Computed values

When InNb6Ta [Pm-3] is calculated with SevenNet-0 (machine-learned potential), the shear modulus (Hill average) is 50.47 GPa, the Young's modulus (Hill average) is 136.9 GPa, the elastic constant C11 is 242.3 GPa, the elastic constant C12 is 117.7 GPa, the elastic constant C44 is 43.81 GPa and the Poisson's ratio (Hill average) is 0.357.
We ran MACE-MPA-0 (machine-learned potential) on B33 TiNi (-1% biaxial strain in the (001) plane) and found that its lowest optical phonon at the zone centre (negative if imaginary) is 136.1 cm⁻¹.
When Ag4SrSb2 [R-3m] (+3% uniaxial strain along [11-20]) is calculated with HSE06, the volume is 24.0 Å³ per atom. When unstrained Ag4SrSb2 (R-3m) is measured, the volume is 23.19 Å³/atom (295 K, diffraction).
We ran r2SCAN on Al2Ni3Ta [P4/mmm] and found that its formation energy is -0.51 eV per atom.
When ZnCdSn2P2As2 [C2] (+1% uniaxial strain along [001]) is calculated with r2SCAN (remark: without LO-TO splitting), the highest zone-center phonon is 327 cm⁻¹.
We ran HSE06 on Ga3AlN2Sb2 [Cmm2] (on the lattice of Ga3AlN2As2) and found that its calculated band gap is 0.00 eV.
We ran PET-OMat-S (machine-learned potential) on Ga2In3P5 [R3m] (remark: without LO-TO splitting) and found that its highest zone-center phonon is 358 cm⁻¹.
We ran PBEsol on In6As5Sb [P3m1] (remark: without LO-TO splitting) and found that its highest zone-center phonon is 218 cm⁻¹.
We ran vdW-DF3-opt2 on AlAg2SrGe [C2] and found that its density of states within about 0.4 eV of the Fermi level is 0.381 states/eV per atom.
We ran RPA@r²SCAN on KNaBr2 [Fm-3m] and found that its formation energy is -1.87 eV per atom.
We ran HSE06 on Lu2La2S4TeSe [C2] (remark: doubtful: the cell and its end members may not have kept one structure) and found that its energy of mixing from Lu4S4TeSe and La4S4TeSe in the C2/m structure is 26.51 meV/atom.
We ran r2SCAN on MgGeAs2 [Pna21] (remark: doubtful) and found that its mean electronic relative permittivity is 9.667 and its long-wavelength refractive index (mean over directions) is 3.109.
When ZnAl4As4S [R3m] (+2.4% biaxial strain in the (0001) plane, other dimensions held) is calculated with PBEsol, the lowest optical phonon at the zone centre (negative if imaginary) is 50.77 cm⁻¹.
When La2PtPdP2 [P-6m2] is calculated with r2SCAN (remark: without LO-TO splitting), the highest zone-center phonon is 273 cm⁻¹.
We ran PET-OMat-S (machine-learned potential) on AuPdRuV [Pmmm] and found that its bulk modulus is 197 GPa.
When 2H-MoTe2 (+1.5% uniaxial strain along [1-100]) is calculated with optB86b-vdW, the calculated band gap is 0.67 eV. In the lab, unstrained MoTe2 (2H hexagonal, P63/mmc) shows a band gap of 0.83 eV.